Simulation summary

formula & space group & functional & remark & result \\
\hline
monoclinic LaCuSe$_2$ & P2$_1$/c, No. 14 & hybrid DFT (HSE06) & - & calculated energy band gap 1.71 eV \\
tetragonal ordered Hg$_{0.5}$Cd$_{0.5}$Te & P$\bar{4}$m2, No. 115 & hybrid DFT (HSE06) & - & calculated direct band gap 0.72 eV \\
orthorhombic HfTa$_2$Os$_2$B$_2$ & Cmmm, No. 65 & DFT (r2SCAN) & - & average volume per atom 13.3 Å^3/atom \\
orthorhombic Ba$_3$AlS$_4$Cl & Pnma, No. 62 & HSE06, on r2SCAN+rVV10's cells & - & HSE06 band gap pressure coefficient 14 meV per GPa; HSE06 band gap volume deformation potential -0.64 eV \\
cubic CsCu$_3$Se$_3$ & Pm$\bar{3}$n, No. 223 & r2SCAN+rVV10 & - & average volume per atom 22.3 Å^3/atom \\
orthorhombic BaIrIn$_4$ & Pmma, No. 51 & DFT (r2SCAN) & - & heat of formation -0.48 eV per atom \\
orthorhombic MnFeS$_2$ & Pmn2$_1$, No. 31 & DFT (r2SCAN) & - & average volume per atom 20.8 Å^3/atom \\
cubic ZrTaRu$_2$ & Fm$\bar{3}$m, No. 225 & DFT (r2SCAN) & the magnetic order is undecided & net magnetization 0.08 μ_B/atom \\
orthorhombic LuScNi$_2$P$_2$ & Pmn2$_1$, No. 31 & DFT (r2SCAN) & - & heat of formation -1.24 eV per atom \\
orthorhombic FeCrS$_3$ & Pnma, No. 62 & DFT (r2SCAN) & - & mass density 3.67 g/cm^3; decomposition energy (negative if stable) 69 meV per atom; E$_{coh}$ 4.14 eV per atom \\
orthorhombic Y$_5$Ni$_4$ & Immm, No. 71 & DFT (r2SCAN) & - & calculated energy band gap 0.00 eV \\
triclinic CaCdB$_2$O$_5$ & P1, No. 1 & DFT (r2SCAN) & - & calculated energy band gap 3.83 eV \\
orthorhombic Sc$_3$Ni$_4$Al$_2$Si$_2$ & Immm, No. 71 & DFT (PBE) & - & net magnetization 0.00 μ_B/atom \\
trigonal Ba$_2$MgCl$_6$ & P$\bar{3}$1m, No. 162 & r2SCAN0 & - & heat of formation -2.58 eV per atom \\
monoclinic NiB$_2$O$_4$ & C2/c, No. 15 & r2SCAN+U & - & shear modulus μ 124.9 GPa; modulus of elasticity 313 GPa \\
tetragonal Tl$_2$Hg$_6$Te$_7$ & P4$_2$nm, No. 102 & a Pourbaix diagram (r2SCAN, with tabulated energies of ions and oxides) & - & maximum fraction of atoms other than O and H dissolved or released as gas at pH 7 between −0.7 and 0.7 V 60 %; PBR based on oxygen-containing solid products at the largest decomposition driving force (pH 7, −0.7 to 0.7 V) 0.0; highest energy above the Pourbaix hull at pH 7 for potentials from −0.7 to 0.7 V 0.38 eV per atom \\